{"compound": "Ir3CuZn4", "space_group": "Cmcm", "method": "DFT-LDA", "DOS within ~0.4 eV of EF [states/eV per atom]": 0.433}
{"compound": "Ti2CuAl", "space_group": "P21/m", "method": "r²SCAN", "DOS within ~0.2 eV of EF [states/eV per atom]": 0.687}
{"compound": "ScCo", "space_group": "Cmcm", "experimental value": "ScCo (Pm-3m): volume 15.55 Å³/atom (diffraction)", "method": "MACE-MPA-0 (machine-learned potential)", "average volume per atom [Å3/atom]": 17}
{"compound": "Zr5Al3C", "space_group": "P63/mcm", "method": "r²SCAN", "unit-cell parameter a [angstrom]": 8.311, "c lattice constant [angstrom]": 5.635, "mass per unit volume [g cm⁻³]": 5.410, "avg. NN distance rNN [angstrom]": 2.625}
{"compound": "PuGa", "space_group": "I4/mmm", "system": "+1.5% [110] uniaxial strain", "method": "DFT-LDA", "remark": "doubtful: it relaxed to a cell whose proportions differ from the given one's by over 8%", "total magnetic moment per atom [μ_B/atom]": 2.5}
{"compound": "CsNaMgPb", "space_group": "Ama2", "system": "-0.75% [001] uniaxial strain", "method": "r²SCAN", "longest Pb bond length in the first coordination shell [angstrom]": 2.829}
{"compound": "Ta5VCr2", "space_group": "I4/mmm", "method": "r²SCAN", "DOS within ~0.2 eV of EF [states/eV per atom]": 1.284}
{"compound": "Zr2FeRh", "space_group": "Cmmm", "method": "r²SCAN", "total magnetic moment per atom [μ_B/atom]": 0.2}
{"compound": "NpAsS", "space_group": "P4/nmm", "method": "PBEsol+SOC", "total magnetic moment per atom [μ_B/atom]": 1.0}
{"compound": "Ba2La2O5", "space_group": "P4/mmm", "method": "DFT-LDA", "average volume per atom [Å3/atom]": 20}
{"compound": "WSi", "space_group": "P213", "system": "+3% uniaxial strain along [111]", "method": "r²SCAN", "average volume per atom [Å3/atom]": 15}
{"compound": "NiAs-type MgS", "space_group": "P63/mmc", "method": "MS1", "calculated minimum direct band gap [eV]": 4.649}
{"compound": "PtCo3Al4", "space_group": "P4/mmm", "method": "MS-B86bl", "DOS within ~0.2 eV of EF [states/eV per atom]": 0.280}
{"compound": "sulvanite-type NbCu3Te4", "method": "PBEsol+DMFT", "largest long-lived d-shell local moment in the paramagnetic state [Bohr magnetons]": 0.033, "maximum equal-time d-shell moment [Bohr magnetons]": 1.744}
{"compound": "SnS2", "system": "2D form, in-plane strain: +1.2%, biaxial", "method": "r²SCAN", "VBM depth below vacuum [eV]": 7.2}
{"compound": "IrCuCdGa", "space_group": "I-4m2", "method": "PET-MAD-S 1.6 (machine-learned potential)", "incompressibility [GPa]": 155}
{"compound": "brookite TiO2", "system": "[001], [100] shear strain component = +5.4%", "experimental value": "unstrained TiO2 (brookite, Pbca): band gap 3.2 eV", "method": "HSE", "calculated Eg [eV]": 3.8}
{"compound": "ilmenite-type ZnTiO3", "space_group": "R-3", "system": "+1% biaxial strain in the (0001) plane", "experimental value": "unstrained ZnTiO3 (R-3): band gap 3.1 eV", "method": "HSE", "calculated minimum direct band gap [eV]": 4.838, "strain energy per atom [meV atom⁻¹]": 2.472, "mean in-plane stress (negative in compression) [GPa]": 4.303}
{"compound": "alpha-U", "experimental value": "band gap 0 eV (orthorhombic, a metal, no gap)", "method": "BEEF-vdW", "calculated Eg [eV]": 0.0}
{"compound": "MgMn2SeTe2", "space_group": "Immm", "method": "SevenNet-0 (machine-learned potential)", "remark": "not the ground state", "GH [GPa]": 23.80, "aggregate Young's modulus Y (VRH) [GPa]": 60.39, "Poisson's ratio (Hill)": 0.269, "polycrystalline P-wave velocity [km s⁻¹]": 3.713, "transverse sound velocity vt of the polycrystalline aggregate [km s⁻¹]": 2.088, "ΘD (elastic) [K]": 240.7}
{"compound": "SrNbF6", "space_group": "Fm-3m", "method": "DFT-LDA", "incompressibility [GPa]": 68}
{"compound": "NaAg3SnTe4", "space_group": "P-43m", "method": "HSE", "remark": "doubtful: it includes the strain energy of another functional's geometry", "formation energy [eV/atom]": -0.2}
{"compound": "CO2", "space_group": "R-3c", "system": "pressurized to 1 GPa", "method": "r²SCAN", "remark": "doubtful", "hole eff. mass (directional harmonic avg.) [m0]": 4.523}
{"compound": "Cd4Co", "space_group": "Ibam", "method": "r²SCAN", "remark": "doubtful", "average volume per atom [Å3/atom]": 20}
{"compound": "K2ZrPoO6", "space_group": "P4/mmm", "system": "P4/mmm ordering, 33% unlike pairs", "method": "TPSS", "remark": "doubtful: it includes the strain energy of another functional's geometry", "energy difference ΔE with respect to the Fm-3m ordered configuration [meV atom⁻¹]": 57.61}
{"compound": "CaGa4O7", "space_group": "C2/c", "method": "WC", "calculated minimum direct band gap [eV]": 2.667}
{"compound": "MgGeS2", "space_group": "P4/mmm", "method": "r2SCAN+rVV10", "formation energy [eV/atom]": -1.0}
{"compound": "Pd6NiAu", "space_group": "P4/mmm", "system": "ferromagnetic", "method": "WC", "DOS within ~0.4 eV of EF [states/eV per atom]": 1.469, "spin polarization near the Fermi level [%]": -26.60, "maximum site-projected spin moment [Bohr magnetons]": 0.867}
{"compound": "SrTi2HfO6", "space_group": "P4/mmm", "system": "pressurized to 4 GPa", "method": "MACE-MPA-0 (machine-learned potential)", "average volume per atom [Å3/atom]": 12}
{"compound": "C2H8ClN5O", "space_group": "P-1", "system": "at 2 GPa", "method": "HSE06+D3", "longest O bond length in the first coordination shell [angstrom]": 0.982, "dilatation ΔV/V [%]": -9.588}
{"compound": "CeLi2Zn3", "space_group": "P6/mmm", "method": "MACE-MPA-0 (machine-learned potential)", "incompressibility [GPa]": 52}
{"compound": "Pt5Sn2", "space_group": "P4/mmm", "system": "+2% [110] uniaxial strain", "method": "SG4", "DOS within ~0.2 eV of EF [states/eV per atom]": 0.208, "strain energy per atom [meV atom⁻¹]": 4.233, "σ (uniaxial, tension positive) [GPa]": 3.643}